| compound | space group | case | method | result | experiment |
|---|---|---|---|---|---|
| ordered Cd₀.₅Zn₀.₅O | P3m1 | - | PBEsol | lattice constant a 3.384 Å; lattice constant c 11.25 Å; density 6.243 g/cm³; mean distance to the nearest neighbour 2.040 Å | - |
| Bi4TeSe3 | R-3m | -1% biaxial strain in the (0001) plane | PBEsol | lattice constant a 4.569 Å; lattice constant c 37.28 Å; density 8.871 g/cm³; mean distance to the nearest neighbour 3.040 Å; shortest distance from Te to its first shell of neighbours 3.178 Å; longest distance from Te to its first shell of neighbours 3.178 Å | - |
| Pb2TiVS6 | Pmm2 | - | LDA | lattice constant a 4.622 Å; lattice constant b 9.172 Å; lattice constant c 4.997 Å; density 5.532 g/cm³; mean distance to the nearest neighbour 2.341 Å; shortest distance from V to its first shell of neighbours 2.055 Å | - |
| ZrCl₄ | P2/c | uniaxial strain ε = -1.5% along [010] | PBE+D3(BJ) | lattice constant a 6.359 Å; lattice constant b 7.296 Å; lattice constant c 6.232 Å; density 2.832 g/cm³; mean distance to the nearest neighbour 2.396 Å; shortest distance from Zr to its first shell of neighbours 2.325 Å | ZrCl4 (P2/c): a = 6.361, b = 7.407, c = 6.256 Å (X-ray diffraction, on the paper's own axes); unstrained ZrCl4 (monoclinic, P2/c): density 2.803 g/cm³ (288 K) |
| ordered Mg₀.₅Zn₀.₅O | P4mm | uniaxial strain ε = -0.75% along [001] | PBEsol | lattice constant a 3.011 Å; lattice constant c 12.62 Å; density 5.299 g/cm³; mean distance to the nearest neighbour 2.096 Å; shortest distance from Mg to its first shell of neighbours 2.080 Å; longest distance from Mg to its first shell of neighbours 2.129 Å | - |
| delta2-MoN | - | uniaxial strain ε = +1% along [0001] | PBEsol | lattice constant a 2.888 Å; lattice constant c 5.490 Å; density 9.209 g/cm³; mean distance to the nearest neighbour 2.160 Å; shortest distance from N to its first shell of neighbours 2.160 Å; longest distance from N to its first shell of neighbours 2.160 Å | unstrained MoN (phase not stated): density 9.18 g/cm³ |
| Zn₂Ca | P6/mmm | (0001) in-plane biaxial strain of +2% | r2SCAN | lattice constant a 4.527 Å; lattice constant c 3.655 Å; density 4.374 g/cm³; mean distance to the nearest neighbour 2.805 Å; shortest distance from Zn to its first shell of neighbours 2.613 Å; longest distance from Zn to its first shell of neighbours 2.613 Å | - |
| ordered Si₀.₅Ge₀.₅ | Pmna | - | PBE | lattice constant a 3.971 Å; lattice constant b 7.949 Å; lattice constant c 5.598 Å; density 3.786 g/cm³; mean distance to the nearest neighbour 2.404 Å; shortest distance from Si to another atom 2.376 Å | - |
| fluorite-type CuAl₂ | - | - | PBEsol | lattice constant a 5.730 Å; density 4.150 g/cm³; mean distance to the nearest neighbour 2.481 Å | CuAl2 (I4/mcm): density 4.35 g/cm³ |
| HfGe₄SiN₈ | C2/m | - | PBEsol | lattice constant a 10.23 Å; lattice constant b 5.874 Å; lattice constant c 5.910 Å; density 6.978 g/cm³; mean distance to the nearest neighbour 1.927 Å; β of the conventional cell 125.3 ° | - |
| Tl3FeF6 | Fm-3m | - | PBE+U | lattice constant a 9.210 Å | - |
| Co₆WTi | P4/mmm | (001) in-plane biaxial strain of +1.5% | PBE | lattice constant a 5.133 Å; lattice constant c 3.537 Å; density 10.43 g/cm³; mean distance to the nearest neighbour 2.530 Å; shortest distance from Ti to its first shell of neighbours 2.543 Å; longest distance from Ti to its first shell of neighbours 2.567 Å | - |
| HgZnSiSe4 | I-4 | - | PBE | lattice constant a 6.000 Å; lattice constant c 10.47 Å; density 5.376 g/cm³; mean distance to the nearest neighbour 2.391 Å | - |
| AlNiCo₂ | I4/mmm | - | PBE | lattice constant a 3.543 Å; lattice constant c 7.283 Å; density 7.394 g/cm³; mean distance to the nearest neighbour 2.505 Å | - |
| LaSH | P4/nmm | - | PBE | lattice constant a 4.072 Å; lattice constant c 6.582 Å; density 5.234 g/cm³; mean distance to the nearest neighbour 2.653 Å | - |
| ordered Ta₀.₅Nb₀.₅Co₂ | P-6m2 | (0001) in-plane biaxial strain of +1.6% | PBE | lattice constant a 4.843 Å; lattice constant c 7.638 Å; density 10.91 g/cm³; mean distance to the nearest neighbour 2.505 Å; shortest distance from Ta to its first shell of neighbours 2.750 Å; longest distance from Ta to its first shell of neighbours 2.955 Å | - |